Compound	Space group	Case	Method	Remark	Result	expt.
Ge₆S₃SeTe₂	Pm, #6	-	HISS+SOC	-	calculated largest E_g near the Fermi energy 0.869 eV; calculated occupied-unoccupied gap 0.869 eV	-
K2YSbTe4	P2/m	neutral Y-on-Sb antisite, 32-atom cell	DFT (PBEsol)	-	calculated largest E_g near the Fermi energy 1.571 eV; calculated occupied-unoccupied gap 1.571 eV	-
BeCu₂Br₄	I4̄2m, #121	-	GW (G0W0@r2SCAN)	-	calculated largest E_g near the Fermi energy 3.418 eV; calculated occupied-unoccupied gap 3.418 eV	-
CuHg₂BS₄	I4̄, #82	zinc on the mercury site (site 1 of 2), 1 in 8	HSE06 hybrid DFT	-	calculated largest E_g near the Fermi energy 1.419 eV; calculated occupied-unoccupied gap 1.419 eV	-
Mg2CdSe3	Cc	-	WC	-	calculated largest E_g near the Fermi energy 1.891 eV; calculated occupied-unoccupied gap 1.891 eV	-
cubic AlSb	-	boron on the aluminum site, 1 in 27	AM05	-	calculated largest E_g near the Fermi energy 0.850 eV; calculated occupied-unoccupied gap 0.850 eV	undoped AlSb (zincblende, F-43m): band gap 1.6 eV (0 K)
Ag5InF8	C2/m	neutral Ag interstitial, 28-atom cell	AM05	doubtful: the cells may differ in a second way, such as a distortion that only some of them made, so their differences needn't come from the stated change	calculated largest E_g near the Fermi energy 0.611 eV	-
Tl2Hg3Se4	C2/c	In substituting for Tl, 1 in 8	HSE06 hybrid DFT	-	calculated largest E_g near the Fermi energy 1.711 eV; calculated occupied-unoccupied gap 1.711 eV	undoped Tl2Hg3Se4 (C2/c): optical gap 1.57 eV (at an unstated temperature)